Calculated properties

| Crystal | Symmetry | Method | Result | lab value |
|---|---|---|---|---|
| Mn5CdSe | P4/mmm | PET-OMat-S (machine-learned potential) | G_Hill 28.42 GPa; polycrystalline Young's modulus (Hill) 69.65 GPa; elastic stiffness coefficient c11 68.54 GPa; elastic stiffness coefficient c12 43.73 GPa; elastic stiffness coefficient c13 26.14 GPa; elastic stiffness coefficient c33 57.57 GPa | - |
| alpha-AlAsO4 | - | SevenNet-l3i5 (machine-learned potential) | G_Hill 24.14 GPa; polycrystalline Young's modulus (Hill) 57.38 GPa; elastic stiffness coefficient c11 51.53 GPa; elastic stiffness coefficient c12 14.52 GPa; elastic stiffness coefficient c13 17.73 GPa; elastic stiffness coefficient c33 79.60 GPa | - |
| Ta | Im-3m | EAM (force field) | G_Hill 68.18 GPa; polycrystalline Young's modulus (Hill) 182.9 GPa; elastic stiffness coefficient c11 261.0 GPa; elastic stiffness coefficient c12 158.1 GPa; elastic stiffness coefficient c44 82.34 GPa; ν (Hill average) 0.342 | shear modulus = 70 GPa, Young's modulus = 186 GPa (body-centered cubic, 298 K), C11 = 260.9 GPa (single crystal, 300 K), C12 = 161 GPa (bcc, single crystal, 298 K), C44 = 82.5 GPa (single crystal), Poisson's ratio = 0.35 (bcc, soft annealed) |
| IrPdNi2Si2Ge2 | Pm, no. 6 | PET-OMat-S (machine-learned potential) | G_Hill 63.04 GPa; polycrystalline Young's modulus (Hill) 166.1 GPa | - |
| CaSb2O6 | Fm-3m, no. 225 | PBE | G_Hill 104.0 GPa; polycrystalline Young's modulus (Hill) 256.1 GPa; elastic stiffness coefficient c12 56.24 GPa; elastic stiffness coefficient c44 79.82 GPa; transverse acoustic velocity vT in polycrystalline form 4.468 km s⁻¹; θD from the mean sound velocity 619.8 K | - |
| rocksalt SnSe | Fm-3m, no. 225 | PBE | G_Hill 29.61 GPa; polycrystalline Young's modulus (Hill) 73.86 GPa; elastic stiffness coefficient c11 123.6 GPa; elastic stiffness coefficient c12 11.24 GPa; elastic stiffness coefficient c44 18.71 GPa; ν (Hill average) 0.247 | SnSe (α, Pnma): shear modulus = 16 GPa, Young's modulus = 39 GPa, Poisson's ratio = 0.22 |
| SrZn3O4 | R-3m, no. 166 | rigid-ion Morse (force field) | G_Hill 73.44 GPa; polycrystalline Young's modulus (Hill) 188.1 GPa; elastic stiffness coefficient c11 222.2 GPa; elastic stiffness coefficient c12 105.1 GPa; elastic stiffness coefficient c13 86.53 GPa; elastic stiffness coefficient c33 289.2 GPa | - |
| MgYAuIn | F-43m, no. 216 | PET-OMat-S (machine-learned potential) | G_Hill 18.27 GPa; polycrystalline Young's modulus (Hill) 50.15 GPa; elastic stiffness coefficient c11 79.55 GPa; elastic stiffness coefficient c12 58.50 GPa; elastic stiffness coefficient c44 26.43 GPa; ν (Hill average) 0.372 | - |